Computed values

compound, symmetry, case, observed, functional, enthalpy of formation [eV atom⁻¹]
beta-MnO2, P42/mnm, -, "formation enthalpy = -520.9 kJ/mol (pyrolusite, 298 K)", r2SCAN, -2.01
triclinic Na7Dy3Cl16, P-1, -, -, r2SCAN, -2.34
monoclinic Th2Ir4B4C2H, C2, spin polarization neglected, -, r2SCAN, -0.60
orthorhombic SrLuInO4, Pnma, -, -, r2SCAN+rVV10, -3.00
cubic Hf3N4, I-43d, -, -, r2SCAN, -1.79
monoclinic Ba(OH)2, C2, -, Ba(OH)2 (P21/c): formation enthalpy = -946.5 kJ/mol, r2SCAN+rVV10, -1.94
cubic DyHfGa6, Fm-3m, -, -, r2SCAN, -0.46
rhombohedral CaY2CF4, R-3m, -, -, r2SCAN, -3.27